Calculated properties

DFT-HSE06 run on Ga2S2Te (I41md), -2% biaxial strain in the (110) plane finished: lattice parameter a = 7.124 Å, unit-cell edge length c = 10.05 Å, ρ = 4.316 g/cm^3, nearest-neighbor distance averaged over all atoms = 2.339 Å, distance from gallium to the closest atom in its first coordination shell = 2.284 Å, distance from Ga to its farthest first-shell neighbor = 2.558 Å
PET-MAD-S 1.6 (machine-learned potential) run on In4Al3N2As5 (R3m) finished: volume per atom = 22 Å^3/atom
SCAN+rVV10 run on Hf3B2N (P-3m1), +1.2% uniaxial strain along [0001] finished: calculated Eg = 0.0 eV
DFT-r2SCAN run on Na3LiAl4C4 (P-6m2) finished: calculated Eg = 0.2 eV
PET-MAD-S 1.6 (machine-learned potential) run on Sc2TaC2 (C2/c), -2% biaxial strain in the (001) plane finished: energy difference ΔE with respect to the unstrained lattice = 10.58 meV atom⁻¹, mean in-plane normal stress in the tension-positive convention = -5.859 GPa
HLE17 run on AgAl3As2Se2 (P-4m2) (remark: doubtful) finished: reciprocal of the direction-averaged inverse hole effective mass = 0.499 m0
rVV10 run on CH3Cl (Cmc21), at 6 GPa finished: volume per atom = 9 Å^3/atom
DFT-r2SCAN run on BaRhSO6 (P312) finished: volume per atom = 13 Å^3/atom
HSE12s run on Sc4FeSeS2 (P2/m) finished: volume per atom = 19 Å^3/atom
DFT-PBEsol run on MgCu2-type ScNi2, -1% uniaxial strain along [001] finished: volume per atom = 13 Å^3/atom [measured: unstrained ScNi2 (Fd-3m): volume 13.72 Å³/atom (diffraction)]
DFT-HSE06 run on PbCd2HgSe4 (Aem2) finished: formation energy per atom = -0.5 eV per atom
DFT-r2SCAN run on AlB2-type chromium diboride, +3% biaxial strain in the (0001) plane, other dimensions held (remark: doubtful) finished: energy difference ΔE with respect to the unstrained lattice = 30.14 meV atom⁻¹, mean in-plane normal stress in the tension-positive convention = 19.54 GPa
PBEsol+D3 run on Na2LiCa6N3Te3 (C2/m) (remark: doubtful: it includes the strain energy of another functional's geometry) finished: formation energy per atom = -1.3 eV per atom
DFT-PBEsol run on MgGd2FeO6 (C2/m), at 6 GPa finished: lattice parameter a = 9.101 Å, b lattice parameter = 5.221 Å, unit-cell edge length c = 5.353 Å, ρ = 7.815 g/cm^3, nearest-neighbor distance averaged over all atoms = 1.944 Å, average distance from the Gd site to its 5 nearest neighbors = 2.323 Å
DFT-HSE06 run on ramsdellite TiO2 (Pnma), -1.5% uniaxial strain along [010] finished: calculated smallest direct gap = 4.344 eV, reciprocal of the direction-averaged inverse hole effective mass = 1.597 m0, energy difference ΔE with respect to the unstrained lattice = 3.012 meV atom⁻¹, longitudinal stress in uniaxial tension (+) or compression (−) = -5.707 GPa [measured: unstrained TiO2 (anatase, I41/amd): smallest direct gap 3.98 eV (experiment quoted from earlier work), hole mass 0.8 m_e (298 K)]
PET-MAD-S 1.6 (machine-learned potential) run on Zr3NiO (Cmcm), +0.5% uniaxial strain along [100] finished: volume per atom = 16 Å^3/atom